DFT results

Compound  Space group  Case  Functional  Result  experiment
wurtz-stannite Ag2CdSiS4  -  -  G0W0@r2SCAN  calculated G₀W₀ quasiparticle band gap 2.40 eV  band gap = 2.56 eV (powder, diffuse reflectance)
NiWO4  Cmmm, orthorhombic  -  r2SCAN meta-GGA  net magnetization 0.00 μB per atom  -
Pb5Te4Se  R-3m, rhombohedral  -  vdW-DF-cx  net magnetization 0.00 μB per atom  -
Zn3BeSe4  P-43m, cubic  Tl-on-Zn substitution (TlZn)  the study of a defect (r2SCAN, against HSE06's band edges)  mid-gap defect formation energy in the most favourable chemical-potential limit 1.05 eV  -
(111) fcc La surface  Fm-3m, cubic  slab: large  RPBE  E_ads(H) from RPBE -0.68 eV  -
Ta11WSi24  C2  (130) surface  r2SCAN meta-GGA  surface energy σ 2.29 J m-2  -
Al2AsP  P-4m2, tetragonal  interstitial Cl atom (Cl_{i})  the study of a defect (r2SCAN, against HSE06's band edges)  mid-gap defect formation energy in the most favourable chemical-potential limit 3.61 eV; midgap interstitial formation energy E_form relative to the elemental phase 1.65 eV  -
Co4Pd3  R-3m  (0001) surface, no spin  r2SCAN meta-GGA  electron work function 4.92 eV  -